Computed values

formula	space group	case	theory	remark	result	lab value
Cr2O3	R-3c	-	LC-ωPBE	not the ground state	average volume per atom 9.6 Å^3/atom	volume 9.66 Å³/atom (diffraction)
Co₃Si	P6₃/mmc	+1% biaxial strain in the (10-10) plane	r2SCAN	-	density of states within about 0.2 eV of the Fermi energy 0.922 states/eV per atom; E_strained − E_unstrained 3.398 meV/atom; avg. in-plane stress (+ = tension) 5.205 GPa	-
ZnAl₂GeO₆	R3	on the lattice of ZnAl2SnO6	r2SCAN	-	calculated E_g^dir 3.839 eV	-
SnGeSeTe	P2₁/m	-1% uniaxial strain along [010]	LDA	-	lowest zone-center optical phonon frequency (negative if imaginary) 31.02 cm⁻¹	-
CuAl₂	Cmcm	on the lattice of RhAl2	LDA (VWN)	-	density of states within about 0.2 eV of the Fermi energy 0.371 states/eV per atom	-
Cu₂SiSe₃	Cc	-	PBEsol	-	E_f -0.27 eV per atom	-
FeAuF6	R-3	-	PBE0	-	maximum spin magnetic moment on a single atom 4.261 μB	-
AgSn₂	R3̄m	-	LDA	without LO-TO splitting	maximum zone-center phonon frequency (no LO-TO splitting) 130 cm⁻¹	-
LaPtZn	P6̄m2	-	LAK	-	calculated band gap 0.00 eV	-
HfW2N2	Immm	-	LDA	-	density of states within about 0.2 eV of the Fermi energy 0.378 states/eV per atom	-
Er₂Ni₂Sn	Immm	-	SevenNet-l3i5 (machine-learned potential)	not the ground state	K_0 92 GPa	-
Fe₇Pt	Im3̄m	-	PBEsol+DMFT	-	largest screened d-shell local moment in the paramagnetic phase 2.274 μB; highest instantaneous on-site magnetic moment of the d electrons 2.601 μB	-
Hf₂AlN	R3̄m	-	HSE06	without LO-TO splitting	maximum zone-center phonon frequency (no LO-TO splitting) 546 cm⁻¹	-
Mg₃ZnO₄	I4̄2m	-	r2SCAN	-	calculated E_g^dir 3.405 eV	-
K₃Sc₃Se₂STe₃	Cm	-0.8% uniaxial strain along [100]	r2SCAN	-	lowest zone-center optical phonon frequency (negative if imaginary) 86.05 cm⁻¹; mean high-frequency relative permittivity 6.621; orientationally averaged refractive index in the long-wavelength limit 2.573	-
Nb₂Os	P3̄m1	-	r2SCAN	-	calculated band gap 0.00 eV	-
SbInS₃	R3c	-	PBEsol	doubtful	mean high-frequency relative permittivity 11.74; orientationally averaged refractive index in the long-wavelength limit 3.426	-
GaBNAs	P-6m2	-	HSE06+D3	-	calculated E_g^dir 0.706 eV	-
In2Ga2AsP2Sb	P2	+1% biaxial strain in the (100) plane	MACE-MPA-0 (machine-learned potential)	without LO-TO splitting	maximum zone-center phonon frequency (no LO-TO splitting) 306 cm⁻¹	-
BaCaAuBi	F-43m	-	PBEsol	doubtful	mean high-frequency relative permittivity 34.50; orientationally averaged refractive index in the long-wavelength limit 5.874	-
SrO₂	C2/c	-2.25% biaxial strain in the (001) plane, other dimensions held	HSE06	-	calculated E_g^dir 5.570 eV	-
Tl₂HSeBr	P2₁/m	+1.2% biaxial strain in the (001) plane	r2SCAN	-	lowest zone-center optical phonon frequency (negative if imaginary) 17.10 cm⁻¹; mean high-frequency relative permittivity 5.905; orientationally averaged refractive index in the long-wavelength limit 2.430	-
Na₂MoO₂Se₂	C2/c	on the lattice of Na2MoO2S2	HISS	doubtful: it relaxed to a cell whose proportions differ from the given one's by over 8%	lowest zone-center optical phonon frequency (negative if imaginary) 29.41 cm⁻¹	-
InPtPd₂	P4/mmm	-	HSE06	-	density of states within about 0.2 eV of the Fermi energy 0.522 states/eV per atom; ⟨v_F⟩ 4.998 10⁵ m/s	-